{"formula": "hexagonal CrSe", "sg": "#194", "case": "(112̄0) surface plane, 5.5 Å slab", "xc": "DFT (PBE)", "remark": "not the ground state", "magnetization M [μ_B/atom]": 1.84}
{"formula": "NaLi5Sb2", "sg": "P3m1", "xc": "DFT (PBEsol)", "hole effective mass (harmonic mean over directions) [m_0]": 0.422, "VRH shear modulus G [GPa]": 20.87, "E_VRH [GPa]": 50.05, "highest zone-center phonon frequency of the computed cell [cm-1]": 386.0, "energy relative to the composition-weighted average of Na₃Sb and Li₃Sb in their P63/mmc forms [meV atom⁻¹]": 15.11, "Poisson's ratio (Voigt–Reuss–Hill average)": 0.199}
{"formula": "trigonal ordered In₀.₅Al₀.₅As", "sg": "#164", "xc": "WC", "average DOS within approximately ±0.4 eV of the Fermi level [states/eV per atom]": 0.386}
{"formula": "tetragonal WGeSi", "sg": "#107", "case": "neutral H interstitial defect, 27-atom cell, chemical potentials of the pure elements", "xc": "PET-OMAD-S (machine-learned potential)", "energy of formation [eV]": 1.01}
{"formula": "L12 MnPt3", "sg": "Pm-3m", "case": "(111) surface, 4.5 Å film", "xc": "DFT (PBEsol)", "remark": "doubtful", "near-EF spin polarization [%]": 3.20}
{"formula": "trigonal Si₂CGe", "sg": "#156", "xc": "DFT (PBEsol)", "volume [Å³/atom]": 15.0}
{"formula": "LiNbO3-type TaLiO₃", "case": "neutral Ta-site vacancy, 40-atom cell, chemical potentials of the pure elements", "xc": "MACE-MPA-0 (machine-learned potential)", "energy of formation [eV]": 17.42}
{"formula": "B3Al2As5", "sg": "C2", "case": "(100) surface, 4.1 Å film", "xc": "HSE06@PBE", "calculated band gap Eg [eV]": 0.73}
{"formula": "rock-salt BaTe", "sg": "#225", "case": "neutral H interstitial defect, 32 atoms per supercell", "xc": "DFT (LDA)", "net μ_spin per cell [μ_B]": 1}
{"formula": "tetragonal ordered In₀.₅Ga₀.₅Te", "sg": "#123", "xc": "DFT (PBEsol)", "average DOS within approximately ±0.4 eV of the Fermi level [states/eV per atom]": 0.409}
{"formula": "4H-Ge", "case": "(0001) surface plane, 19.7 Å layer with hydrogen surface passivation", "xc": "DFT (PBEsol)", "VBM depth below vacuum [eV]": 4.23}
{"formula": "rhombohedral HfSnO₃", "sg": "#148", "case": "freestanding sheet, layer count 2", "xc": "DFT (r2SCAN)", "calculated minimum direct band gap [eV]": 3.784}
{"formula": "trigonal AlSc₂Y₃N₆", "sg": "#156", "case": "C incorporated on the N sublattice (site 2 of 6), 5.56% C substitution", "xc": "DFT (r2SCAN)", "net μ_spin per cell [μ_B]": 0.961, "maximum atom-resolved spin moment [μ_B]": 0.296}
{"formula": "rhombohedral Al₄Cu₂Ni", "sg": "#160", "case": "neutral antisite Ni on the Al sublattice (site 2 of 4), 28 atoms per supercell", "xc": "DFT (r2SCAN)", "average DOS within approximately ±0.4 eV of the Fermi level [states/eV per atom]": 0.458}
{"formula": "Ag2Ga2Se3S", "sg": "C2", "xc": "DFT (PBEsol)", "volumetric mass density [g/cm³]": 5.522, "mean NN distance [Å]": 2.400, "lattice parameter a [Å]": 12.38, "unit-cell parameter b [Å]": 5.918, "lattice constant c [Å]": 5.800, "conventional unit-cell parameter β [deg]": 117.9}
{"formula": "TaNbC2", "sg": "P-3m1", "xc": "WC", "average DOS within approximately ±0.4 eV of the Fermi level [states/eV per atom]": 0.338}
{"formula": "orthorhombic SnTiS₄", "sg": "#74", "case": "(110) surface plane, 10.2 Å slab", "xc": "PET-MAD-S 1.6 (machine-learned potential)", "γ_surf [J/m^2]": 0.42}
{"formula": "tetragonal AlCuNiAg", "sg": "#99", "case": "(110) surface plane, 6.2 Å slab", "xc": "DFT (PBE)", "remark": "doubtful: it includes the strain energy of another functional's geometry", "γ_surf [J/m^2]": 1.40}
{"formula": "monoclinic FeCo", "sg": "#12", "case": "neutral Co-site vacancy (14-fold site), 24-atom supercell, Co-rich conditions", "xc": "DFT (r2SCAN)", "remark": "doubtful: it includes the strain energy of another functional's geometry", "energy of formation [eV]": 2.22}
{"formula": "TaNbCN", "sg": "R3m", "case": "Sb substituting for Nb, 1 in 7", "xc": "DFT (PBE)", "lattice parameter a [Å]": 3.173, "lattice constant c [Å]": 15.65, "mean dopant–neighbour distance over the 6 closest atoms [Å]": 2.313, "atomic volume change ΔΩ/Ω0 [%]": 2.199}
{"formula": "trigonal MoNbN₂", "sg": "#156", "xc": "PET-OMat-S (machine-learned potential)", "formation enthalpy [eV/atom]": -0.76}
{"formula": "trigonal Ga₄In₂Au₃", "sg": "#164", "case": "(0001) surface plane, 10.8 Å slab", "xc": "DFT (PBEsol)", "work function Φ [eV]": 4.07}
{"formula": "B3 AlSb", "case": "(110) surface plane, 13.1 Å slab", "xc": "RPBE+D3", "electron affinity χ [eV]": 4.10, "experiment": "electron affinity 3.6 eV ((110) face, photoelectric threshold minus the band gap)"}
{"formula": "rhombohedral SiTiN₂", "sg": "#166", "xc": "MS2", "remark": "doubtful: it includes the strain energy of another functional's geometry", "formation enthalpy [eV/atom]": -0.95}